Simulation summary

r2SCAN meta-GGA predicts that PaAsSe [P4/nmm, tetragonal] (remark: doubtful) has a degree of spin polarisation around EF of 74.41 %, a Voigt–Reuss–Hill shear modulus of 35.50 GPa, an E_Hill of 92.11 GPa, a single-crystal elastic constant C11 of 115.9 GPa, a single-crystal elastic constant C12 of 95.06 GPa and a single-crystal elastic constant C13 of 40.26 GPa.
DFT (PBEsol) gives TaWCo4Al2 [P4/mmm, tetragonal] (remark: doubtful) a degree of spin polarisation around EF of -41.33 %, a magnetocrystalline anisotropy energy (positive for an easy axis) of -0.052 meV/atom and a K_MCA (> 0 for an easy axis) of -0.668 MJ/m³.
HSE06 hybrid DFT predicts that VNi7 [P-6m2] (on the lattice of HfNi7) (remark: doubtful) has a degree of spin polarisation around EF of 6.02 %.
vdW-DF-cx predicts that Hf4Fe3Ir [P4/mmm, tetragonal] (remark: doubtful) has a degree of spin polarisation around EF of 56.82 %.
r2SCAN meta-GGA gives La2CuN3 [Immm, orthorhombic] (-1.2% (100) biaxial strain) (remark: doubtful) a degree of spin polarisation around EF of -54.20 %.
DFT (PBEsol) gives Mn5Sn2Si [Cmmm, orthorhombic] a degree of spin polarisation around EF of -34.95 %, a Voigt–Reuss–Hill shear modulus of 70.16 GPa, an E_Hill of 187.3 GPa, a highest Gamma-point phonon wavenumber of the calculated cell of 324.4 1/cm, a highest spin moment of any atom of 2.639 μ_B and a polycrystalline Poisson's ratio ν (Hill average) of 0.335.
r2SCAN meta-GGA predicts that CePtIn2 [Cmcm] has a degree of spin polarisation around EF of 62.65 % and a highest spin moment of any atom of 0.870 μ_B.
r2SCAN meta-GGA gives Mo2RuCo3 [R-3m, rhombohedral] a degree of spin polarisation around EF of -19.26 % and a highest spin moment of any atom of 1.709 μ_B.
DFT (PBEsol) gives Ca2TaTiO6 [R3, rhombohedral] (with the lattice vectors of Ca2TaPbO6) a degree of spin polarisation around EF of 86.40 % and a highest spin moment of any atom of 0.599 μ_B.
r2SCAN meta-GGA gives CsIrF6 [R-3m, rhombohedral] (+1.5% strain applied along the [0001] axis) a degree of spin polarisation around EF of -100 %, a highest spin moment of any atom of 1.297 μ_B, an E_strain of -0.003 meV/atom and a longitudinal stress in uniaxial tension (+) or compression (−) of 0.462 GPa.
v2-sregTM gives GaCoF6 [R-3, rhombohedral] (-0.75% strain applied along the [0001] axis) a degree of spin polarisation around EF of -99.98 % and a highest spin moment of any atom of 3.194 μ_B.
HSE06 hybrid DFT gives CoRh [P4/nmm, tetragonal] a degree of spin polarisation around EF of -50.68 % and a highest spin moment of any atom of 2.197 μ_B.
DFT (PBEsol) predicts that NpAu2Sn2 [I4/mmm, tetragonal] (remark: not the ground state) has a degree of spin polarisation around EF of 87.03 % and a highest spin moment of any atom of 4.050 μ_B.
HSE06 hybrid DFT predicts that Ni2Cu4Al [R3m, rhombohedral] (-0.8% (0001) biaxial strain) (remark: doubtful) has a degree of spin polarisation around EF of -11.85 %.
r2SCAN meta-GGA gives Sc2FeTl4Sn2 [I4/mmm] (remark: doubtful) a degree of spin polarisation around EF of 4.14 %.
DFT (PBEsol) gives PbOsF6 [R-3m, rhombohedral] a degree of spin polarisation around EF of -100 %, a single-crystal elastic constant C11 of 70.03 GPa, a single-crystal elastic constant C12 of 61.26 GPa, a single-crystal elastic constant C13 of 47.78 GPa, a single-crystal elastic constant C33 of 131.4 GPa and a single-crystal elastic constant C44 of 1.78 GPa.
r2SCAN meta-GGA gives LaSm3N4 [Pm-3m, cubic] (-1.2% strain applied along the [110] axis) a degree of spin polarisation around EF of 99.75 %, a highest spin moment of any atom of 5.063 μ_B, an E_strain of 1.544 meV/atom and a longitudinal stress in uniaxial tension (+) or compression (−) of -2.501 GPa.
r2SCAN meta-GGA predicts that Fe5CoAl2 [Pbam, orthorhombic] (with the lattice vectors of Fe5CoGa2) has a degree of spin polarisation around EF of -40.65 % and a highest spin moment of any atom of 2.677 μ_B.
LAK gives Co5Mo3 [P4/mmm, tetragonal] (remark: not the ground state) a degree of spin polarisation around EF of -16.19 % and a highest spin moment of any atom of 1.844 μ_B.
r2SCAN meta-GGA predicts that KReF6 [Fm-3m] (+3% uniaxial strain along [110]) has a degree of spin polarisation around EF of 100 %, a highest spin moment of any atom of 1.687 μ_B, an E_strain of 0.160 meV/atom and a longitudinal stress in uniaxial tension (+) or compression (−) of 0.106 GPa.
DFT-LDA predicts that Co5Al4Ge [P4/mmm, tetragonal] (remark: doubtful) has a degree of spin polarisation around EF of 5.56 %.
optB88-vdW gives Ba2CoB2O6 [R-3m, rhombohedral] (+1.2% (0001) biaxial strain) a degree of spin polarisation around EF of -99.90 % and a highest spin moment of any atom of 2.593 μ_B.
r2SCAN meta-GGA gives Mn3Cr5Fe3Si5 [R3m] (+3% biaxial strain in the (0001) plane, other dimensions held) (remark: doubtful) a degree of spin polarisation around EF of 28.27 %, a highest spin moment of any atom of 3.149 μ_B, an E_strain of 49.39 meV/atom and an average in-plane stress (tensile positive) of 5.657 GPa.
WC gives Co5In2Ni [R3m, rhombohedral] a degree of spin polarisation around EF of -63.27 % and a highest spin moment of any atom of 1.848 μ_B.
vdW-DF-C09 predicts that NiAgB2F8 [P-3m1, trigonal] has a degree of spin polarisation around EF of -81.65 % and a highest spin moment of any atom of 1.113 μ_B.
r2SCAN meta-GGA gives TiMnTe8 [P422] (remark: doubtful) a degree of spin polarisation around EF of 37.61 %.
r2SCAN meta-GGA gives Fe3Al2 [Fdd2, orthorhombic] a degree of spin polarisation around EF of -52.05 % and a highest spin moment of any atom of 2.503 μ_B.
r2SCAN meta-GGA predicts that CrPt7 [Fm-3m, cubic] (remark: doubtful) has a degree of spin polarisation around EF of 29.87 %.
DFT-LDA predicts that CoPt7 [Fm-3m, cubic] (+2% equibiaxial strain in (001), other strain components zero) has a degree of spin polarisation around EF of -33.07 %, a highest spin moment of any atom of 2.086 μ_B, a magnetocrystalline anisotropy energy (positive for an easy axis) of -0.013 meV/atom, a K_MCA (> 0 for an easy axis) of -0.138 MJ/m³, an orbital magnetic moment μL of the most magnetic species of 0.018 μ_B and an E_strain of 21.80 meV/atom.
DFT (PBEsol) predicts that FeF3 [Pm-3m, cubic] (magnetic configuration: parallel) has a degree of spin polarisation around EF of -37.43 % and a highest spin moment of any atom of 3.757 μ_B. Experimentally, FeF3 (Fd-3m) has an ordered moment of 3.32 μB (for Fe, by neutron scattering).
mBEEF gives VAl4 [Im-3m, cubic] a degree of spin polarisation around EF of -65.77 % and a highest spin moment of any atom of 0.730 μ_B.
r2SCAN meta-GGA gives PbSrCrSnO6 [F-43m] (on the lattice of BaSrCrSnO6) a degree of spin polarisation around EF of 100 % and a highest spin moment of any atom of 2.161 μ_B.